rock-salt LiH, neutral Li vacancy (VLi), 54-atom cell by DFT (LDA) (remark: doubtful) -> net spin moment of the cell 0.001 μB, largest spin moment on one atom 0.000 μB
CoCuAl3 [P3m1] by EAM (force field) -> elastic constant C44 21.22 GPa, Poisson's ratio (Hill average) 0.416, longitudinal speed of sound in a polycrystal 5.077 km/s, transverse speed of sound in a polycrystal 1.920 km/s, elastic Debye temperature 258.8 K
B1 CsCl(0 0 1) surface, 3.5 Å film by WC -> calculated smallest direct gap 4.754 eV; vs measured: bulk CsCl (CsCl type, Pm-3m): band gap 8.3 eV (mostly low-temperature values)
Ti3CoPd2Ge3 [Amm2], (010) surface, 11.5 Å film by DFT (r2SCAN) -> calculated band gap 0.00 eV
BaCdAs2O7 [P-1] by DFT (r2SCAN) (remark: doubtful: it includes the strain energy of another functional's geometry) -> energy of formation -1.88 eV/atom
Ta3MoSe8 [Cm], P substitutional on Se (PSe) (site 7 of 8), 6.25% P by DFT (LDA) (remark: doubtful: the cells may differ in a second way, such as a distortion that only some of them made, so their differences needn't come from the stated change) -> density of states within about 0.4 eV of the Fermi level 0.573 states/eV per atom
β-Ti3Au, Ag substitutional on Au (AgAu), 25% Ag by DFT (r2SCAN) -> lattice constant a 5.095 Å, mean distance from the doped site to its 12 nearest neighbours 2.860 Å, change in volume per atom 0.439 %
NaCrSe2 [R-3m], (11-20) surface, 7.4 Å film by DFT-PBEsol -> largest spin moment on one atom 2.832 μB
Zr2Ga(1 0 1) surface [I4/mcm], 10.5 Å film by DFT-PBEsol -> calculated band gap 0.00 eV; vs measured: bulk Zr2Ga (C16, I4/mcm): band gap 0 eV (a metal, no gap)
BiSb3Se4Te2, neutral Se vacancy (site 2 of 4) in a sheet, 20-atom cell by HSE06@PBE -> calculated widest gap near the Fermi level 0.690 eV, calculated gap between filled and empty levels 0.529 eV
BaNCSCl(0 1 0) surface [P2_1/m], 4.6 Å film by DFT-PBEsol -> ionization energy 6.48 eV
ferroelectric LiTaO3 by PET-OMat-S (machine-learned potential) -> volume 10.8 Å³/atom; vs measured: volume 10.56 Å³/atom (diffraction)
Fe3Sn(1 1 0) surface [Fm-3m], 8.4 Å film by DFT-PBEsol -> density of states within about 0.2 eV of the Fermi level 0.921 states/eV per atom, spin polarisation near the Fermi level -50.38 %, largest spin moment on one atom 2.582 μB
In3AsSb2 [P-3m1], P substitutional on As (PAs), 1 in 4 by DFT-PBEsol (remark: doubtful) -> density of states within about 0.4 eV of the Fermi level 0.472 states/eV per atom
C54 TiGe2(0 0 1) surface [Fddd], 4.4 Å film by DFT-PBE -> mean distance to the nearest neighbour 2.599 Å, distance between the film's outermost nuclei 2.385 Å, shortest distance between two atoms 2.599 Å
TaW2Si6(1 0 0) surface [C2/m], 7.9 Å film by DFT-PBEsol -> calculated band gap 0.00 eV